Calculated properties

formula	space group	observed	method	ΔH_f [eV atom⁻¹]
trigonal Pb3SiO8	P3_221, no. 154	-	DFT (r2SCAN)	-1.26
orthorhombic bismuth tantalate	Pnna, no. 52	-	r2SCANh	-2.42
Ti4GeSi3	P21/m	-	DFT (r2SCAN)	-0.75
monoclinic KVO2(SO4)	P2_1/c, no. 14	-	r2SCAN+U	-2.02
trigonal Hg2Tl7	P-3m1, no. 164	-	DFT (r2SCAN)	-0.01
orthorhombic MgGaF5	C222_1, no. 20	-	r2SCAN0	-3.39
Pd2AsSe	P21/c	-	r2SCAN+rVV10	-0.34
rhombohedral Y3InO6	R-3, no. 148	-	DFT (r2SCAN)	-3.36
tetragonal ThRh2Cu	P4/mmm, no. 123	-	DFT (r2SCAN)	-0.68
D023 MnPd3	I4/mmm	-	DFT (r2SCAN)	-0.36
orthorhombic BaAu2GeS4	I222, no. 23	-	r2SCAN+rVV10	-0.86
kawazulite (Bi2Te2Se)	-	formation enthalpy -101.6 kJ/mol (powder, 298 K, EMF of concentration cells)	rev-vdW-DF2	-0.29
tetragonal Mg2SnSiN4	I-4, no. 82	-	DFT (r2SCAN)	-0.89
rhombohedral Nb3N2	R-3c, no. 167	-	DFT (r2SCAN)	-1.14
tetragonal Sc5CN4	I4/m, no. 87	-	DFT (r2SCAN)	-1.76
rhombohedral Li3Ho5S8	R-3m, no. 166	-	DFT (r2SCAN)	-2.18